{"formula": "coloradoite (HgTe)", "xc": "MACE-MPA-0 (machine-learned potential)", "volume per atom [Å^3/atom]": 37, "expt.": "volume 34.01 Å³/atom (diffraction)"}
{"formula": "monoclinic tungsten hafnium tin telluride W2HfSnTe8", "sg": "C2/m, monoclinic", "xc": "PET-MAD-S 1.6 (machine-learned potential)", "enthalpy of formation [eV/atom]": -0.2}
{"formula": "orthorhombic lithium iron fluoride LiFeF4", "sg": "Cmmm, orthorhombic", "xc": "WC", "remark": "not the ground state", "highest spin moment of any atom [Bohr magnetons]": 4.128}
{"formula": "trigonal Ga3InN3Sb", "sg": "P3m1, trigonal", "case": "-1.5% biaxial strain in the (0001) plane", "xc": "GFN1-xTB (tight binding)", "volume per atom [Å^3/atom]": 15}
{"formula": "α-INZr", "xc": "PBE+D3(BJ)", "bulk modulus B [GPa]": 40}
{"formula": "tetragonal CO2Ti2", "sg": "I-4m2, tetragonal", "case": "at 3 GPa", "xc": "DFT-PBEsol", "volume change [%]": -5.830}
{"formula": "monoclinic GePd4Si", "sg": "C2/m, monoclinic", "case": "-3.6% biaxial strain in the (001) plane", "xc": "MACE-MPA-0 (machine-learned potential)", "remark": "doubtful", "volume per atom [Å^3/atom]": 16}
{"formula": "tetragonal intermetallic TaRu", "sg": "P4/mmm, tetragonal", "xc": "MS2", "density of electronic states g(E) within roughly 0.2 eV on either side of the Fermi level [states/eV per atom]": 0.993, "average Fermi velocity [10⁵ m/s]": 4.910}
{"formula": "orthorhombic intermetallic CaNi2Cd3", "sg": "Cmcm, orthorhombic", "xc": "DFT-PBE", "highest spin moment of any atom [Bohr magnetons]": 0.000}
{"formula": "tetragonal indium gallium antimonide InGa2Sb3", "sg": "I-4m2, tetragonal", "case": "+1.2% biaxial strain in the (100) plane", "xc": "PET-OMAD-S+D3(BJ) (machine-learned potential)", "remark": "without LO-TO splitting", "highest Γ-point phonon frequency [cm^-1]": 213}
{"formula": "orthorhombic strontium tungsten oxide Sr2WO5", "sg": "Pnma, orthorhombic", "xc": "HSE06@PBE", "computed direct band gap [eV]": 4.567, "expt.": "Sr2WO5 (Pna21): band gap 4.0 eV (powder, UV-vis diffuse reflectance)"}
{"formula": "TiTaAl2", "sg": "Cmmm", "xc": "MACE-MPA-0 (machine-learned potential)", "volume per atom [Å^3/atom]": 16}
{"formula": "cubic niobium aluminum telluride Nb4AlTe8", "sg": "F-43m, cubic", "xc": "optB88-vdW", "remark": "doubtful", "density of electronic states g(E) within roughly 0.4 eV on either side of the Fermi level [states/eV per atom]": 0.574}
{"formula": "cubic indium gallium antimonide InGa3Sb4", "sg": "P-43m, cubic", "case": "-2.25% biaxial strain in the (111) plane", "xc": "optB88-vdW", "remark": "doubtful: it includes the strain energy of another functional's geometry", "strain energy [meV/atom]": 9.429}
{"formula": "tetragonal In2S2SnTe2", "sg": "I-4m2, tetragonal", "xc": "PET-MAD-S 1.6 (machine-learned potential)", "enthalpy of formation [eV/atom]": -0.4}
{"formula": "orthorhombic intermetallic NiPb2", "sg": "Pnnm, orthorhombic", "xc": "DFT-PBE", "remark": "doubtful", "lattice constant a [Å]": 6.241, "cell parameter along the b axis [Å]": 6.444}